Simulation summary

optB88-vdW run on tetragonal Ta3S2 (I4/mmm) finished: mean density of states in a window of roughly ±0.2 eV centred on E_F = 0.433 states/eV per atom
r2SCAN meta-GGA run on cubic SnRhScMg (F-43m) finished: average volume per atom = 18.5 Å^3/atom
SevenNet-0 (machine-learned potential) run on hexagonal RbBrF2 (P63/mmc), -1% biaxial strain in the (0001) plane finished: E_strain = 0.329 meV atom⁻¹, average in-plane stress (σ_xx + σ_yy)/2 (tensile > 0) = -0.189 GPa
r2SCAN+rVV10 run on ZrReS2Te2 (P3m1) finished: lowest zone-center optical phonon frequency (negative if imaginary) = 22.72 1/cm
r2SCAN meta-GGA run on hexagonal PdBaO3 (P63mc) finished: lattice constant a = 5.720 Å, c-axis lattice parameter = 5.327 Å, D_calc = 6.419 g/cm3, mean nearest-neighbour (NN) spacing = 2.163 Å, Pd–neighbour distance averaged over the 6 closest atoms = 2.014 Å
MACE-MPA-0 (machine-learned potential) run on tetragonal NiRh2MgC (P4/mmm), -0.8% biaxial strain in the (110) plane finished: lowest zone-center optical phonon frequency (negative if imaginary) = 74.66 1/cm
HSE06 hybrid DFT run on TaPtAl (I4mm) finished: stiffness matrix element C13 = 156.8 GPa, stiffness matrix element C33 = 313.8 GPa, stiffness matrix element C44 = 142.1 GPa, Hill-averaged Poisson ratio = 0.302, polycrystalline P-wave velocity = 4.865 km/s, S-wave velocity of the polycrystalline material = 2.592 km/s
DFT (PBEsol) run on ZnCd3Te4 (P-43m) finished: largest normal-mode wavenumber at the simulation cell's Brillouin-zone center = 165.8 1/cm, CdTe–ZnTe mixing energy (F-43m endmembers as reference) = 6.686 meV atom⁻¹
HSE06+D3 run on orthorhombic ZnSn3O4 (Amm2) finished: lowest zone-center optical phonon frequency (negative if imaginary) = 75.96 1/cm
HSE06 hybrid DFT run on tetragonal Ru3Nb (I4/mmm) finished: mean density of states in a window of roughly ±0.2 eV centred on E_F = 0.773 states/eV per atom, mean Fermi speed = 6.108 10⁵ m/s
vdW-DF2 run on orthorhombic CuPdRuNb (Pmmm), on the lattice of NbRuNiCu finished: mean density of states in a window of roughly ±0.2 eV centred on E_F = 0.345 states/eV per atom, mean Fermi speed = 4.102 10⁵ m/s
DFT (PBEsol) run on tetragonal VZr2C3 (I4/mmm) finished: formation energy from the elements = -0.63 eV/atom
DFT (PBEsol) run on hexagonal PdMoGe (P-62m) finished: lowest zone-center optical phonon frequency (negative if imaginary) = 64.39 1/cm
r2SCAN+rVV10 run on rhombohedral Au3AgPd4 (R-3m) finished: mean density of states in a window of roughly ±0.4 eV centred on E_F = 0.681 states/eV per atom
r2SCAN+D3(BJ)-ATM run on tetragonal AgSrSCl (P4/nmm), +2.4% uniaxial strain along [001] finished: E_strain = 1.736 meV atom⁻¹, σ (uniaxial, tension positive) = 1.041 GPa
DFT (PBEsol) run on orthorhombic VHf3N4 (Pmmm) finished: polycrystalline P-wave velocity = 6.255 km/s, S-wave velocity of the polycrystalline material = 3.615 km/s, elastic-constant Debye temperature T_D = 540.0 K
r2SCAN+D3(BJ) run on cubic PdNa2H6 (Fm-3m), +1% uniaxial strain along [001] (remark: without LO-TO splitting) finished: highest phonon wavenumber at q = 0 (without LO–TO splitting) = 2012 1/cm
PET-OMat-S (machine-learned potential) run on rhombohedral ZnCd3HgTe5 (R3m) finished: average volume per atom = 35.1 Å^3/atom
r2SCAN meta-GGA run on MgLa2Al (Fm-3m), on the lattice of MgY2Al finished: lowest zone-center optical phonon frequency (negative if imaginary) = 143.2 1/cm
MACE-MPA-0 (machine-learned potential) run on HfRuRh2B (P4/mmm) finished: average volume per atom = 13.9 Å^3/atom
DFT (PBEsol) run on Ga2Se2Te (I41md), -0.5% uniaxial strain along [001] finished: average volume per atom = 28.1 Å^3/atom [experimental value: unstrained Ga2Se2Te (I41md): volume 28.26 Å³/atom (diffraction)]
DFT (PBEsol) run on PbCd2ZnSe4 (Pm), -1.2% biaxial strain in the (001) plane finished: calculated bandgap energy = 0.83 eV
BEEF-vdW run on orthorhombic ordered HgSe0.5Te0.5 (Pmm2) finished: average volume per atom = 35.1 Å^3/atom
TASK run on trigonal BaCa2Te3 (P-3m1) finished: electron effective mass = 0.38 mₑ
rVV10 run on trigonal Sn2S2SeTe (P3m1) (remark: without LO-TO splitting) finished: highest phonon wavenumber at q = 0 (without LO–TO splitting) = 285 1/cm
DFT-LDA run on tetragonal Pd2CaGe2 (I4/mmm) finished: formation energy from the elements = -0.76 eV/atom
HSE06 hybrid DFT run on monoclinic ZrLi2RbCsSe4 (P2) finished: calculated bandgap energy = 3.44 eV
WC run on tetragonal Sc2AgAsSe2 (I-4m2), +2% uniaxial strain along [100] finished: calculated bandgap energy = 0.97 eV
DFT-LDA run on D03-ordered triiron aluminide (remark: doubtful: the run may have ended in a false, metastable or unconverged electronic or spin state) finished: lowest zone-center optical phonon frequency (negative if imaginary) = 240.0 1/cm
MACE-MPA-0 (machine-learned potential) run on Mg3Cu4S5Se2 (R3m) finished: lowest zone-center optical phonon frequency (negative if imaginary) = 17.46 1/cm
PET-MAD-S 1.6 (machine-learned potential) run on rhombohedral barium hexafluoroplumbate (R-3) finished: lowest zone-center optical phonon frequency (negative if imaginary) = 92.95 1/cm
rVV10 run on trigonal SnVS2Se2 (P-3m1), +1% biaxial strain in the (0001) plane finished: mean density of states in a window of roughly ±0.2 eV centred on E_F = 0.366 states/eV per atom, degree of spin polarisation around E_F = 79.69 %, maximum local spin moment = 1.242 μB, E_strain = 1.837 meV atom⁻¹, average in-plane stress (σ_xx + σ_yy)/2 (tensile > 0) = 1.172 GPa